DFT (PBE) predicts that Rb2MnS2 (Ibam) has a volume of 30.5 Å³/atom. In experiments on it, the volume is 29.44 Å³/atom (diffraction). PET-OMAD-S (machine-learned potential) gives an isolated sheet of HfSnS2Se2 (uniaxial ΔL/L0 = -1% along the in-plane direction orthogonal to a shortest lattice vector) an energy relative to the unstrained cell of 0.630 meV/atom and a uniaxial stress, positive in tension of -0.528 N/m. SevenNet-0 (machine-learned potential) predicts that In2HfTaSi2 (#164) has a lowest optical phonon at the zone centre (negative if imaginary) of -51.02 cm⁻¹. DFT (PBEsol) gives wurtzite ZnSe (P63mc) (remark: without LO-TO splitting) a highest zone-center phonon frequency of 214 cm-1. In experiments on ZnSe (zincblende, F-43m), the highest zone-centre phonon is 207 cm⁻¹ (Raman scattering). WC gives ordered HgTe0.5S0.5 (#166) (in the Pb2TeS lattice) a density of states within about 0.2 eV of the Fermi level of 0.633 states/eV per atom and a mean Fermi velocity of 4.561 10⁵ m/s. PET-MAD-S 1.6 (machine-learned potential) predicts that In2Al4N5P (#156) (-0.5% equibiaxial strain in (0001)) has an energy relative to the unstrained cell of 0.587 meV/atom and a mean in-plane stress, positive in tension of -1.411 GPa. r²SCAN+D3(BJ) gives VOCl (#59) (-0.8% equibiaxial strain in (001)) a net magnetic moment of 0.67 μB/atom. DFT (PBEsol) gives L10 FePd (under 7.5 GPa pressure) a lowest optical phonon at the zone centre (negative if imaginary) of 188.1 cm⁻¹. r²SCAN+rVV10 predicts that Al2GaBAs4 (P-42m) (+1.2% biaxial strain in the (001) plane) has a mean electron effective mass of 0.21 m_e. MACE-MPA-0 (machine-learned potential) predicts that CaMn2PAs (#107) (remark: doubtful: it relaxed to a cell whose proportions differ from the given one's by over 8%) has a shear modulus (Hill average) of 32.06 GPa, a Young's modulus (Hill average) of 82.25 GPa, an elastic constant C11 of 144.6 GPa, an elastic constant C12 of 57.32 GPa, an elastic constant C13 of 51.69 GPa and an elastic constant C33 of 52.52 GPa. PET-OMAD-S (machine-learned potential) gives Sn5C3Ge2 (#160) an elastic constant C11 of 104.0 GPa, an elastic constant C12 of 49.20 GPa, an elastic constant C13 of 31.87 GPa, an elastic constant C33 of 101.7 GPa and an elastic constant C44 of -16.32 GPa. r2SCAN meta-GGA gives TiS2 (#164) (+0.5% equibiaxial strain in (0001)) (remark: doubtful) a density of states within about 0.2 eV of the Fermi level of 0.081 states/eV per atom.